Within PBEsol, ZnCd2Hg3S3Te3 (space group Cm) (+1% (001) biaxial strain, out-of-plane dimension fixed) is found to have a calculated E_g of 0.00 eV.
2H-Si0.5Ge0.5 was studied in PBEsol, where its calculated E_g equals 0.35 eV. In the lab, Si0.5Ge0.5 (alloy, amorphous) shows an optical gap of 1.45 eV (film, hydrogenated a-Si,Ge:H, about 50 at.% Ge, glow discharge, Tauc plot).
TiMoTe4 (space group P21/m) (under biaxial strain of +3% in the (001) plane) was studied in PBE+D3(BJ), where its calculated E_g equals 0.00 eV.
Within vdW-DF-C09, BaPbTi2O6 (space group P4/mmm) is found to have a calculated E_g of 1.90 eV.
HInO2 (space group Pmn21) was studied in HSE06@PBE, where its calculated E_g equals 3.48 eV. In experiments on it, the optical gap is 3.7 eV (at an unstated temperature, by diffuse reflectance, on a powder).
MgCd2ZnS4 (space group Cm) (cell parameters taken from MgCd2ZnSe4) was studied in PBEsol, where its calculated E_g equals 1.23 eV.
Within PBE0, Hg6SSe2Te3 (space group P3m1) (cell parameters taken from Cd6SSe2Te3) (remark: doubtful: the k-mesh, or the interpolation on it, may be too coarse) is found to have a calculated E_g of 0.50 eV.
Cs2CuYBr6 (space group Fm-3m) was studied in HSE03, where its calculated E_g equals 3.76 eV.
Hf2V2GeSi (space group P4mm) was studied in PBEsol, where its calculated E_g equals 0.00 eV.
Within HSE06@PBE, CdCl2 (space group R-3m) (-1% [11-20] uniaxial strain) is found to have a calculated E_g of 4.74 eV. Measurements on unstrained CdCl2 (R-3m) find a band gap of 6.4 eV (single crystal, near-normal-incidence reflectance).
TaMoGe2Si2 (space group Cm) was studied in PBE, where its calculated E_g equals 0.00 eV.
Within r2SCAN+rVV10, ordered In0.25Ga0.75S (space group P3m1) (under biaxial strain of +1% in the (0001) plane) is found to have a calculated E_g of 1.56 eV.
Within revPBE, InB2N3 (space group Amm2) is found to have a calculated E_g of 0.34 eV.
Within PBE, ordered AlP0.5As0.5 (space group P-4m2) is found to have a calculated E_g of 1.48 eV.
Within rSCAN, cubic perovskite PbSnO3 (space group Pm-3m) is found to have a calculated E_g of 2.22 eV. In experiments on PbSnO3 (Fd-3m), the band gap is 2.8 eV (powder, UV-vis diffuse reflectance).
Within PBEsol, Ga2NP (space group R3m) (-0.8% [0001] uniaxial strain) is found to have a calculated E_g of 0.00 eV.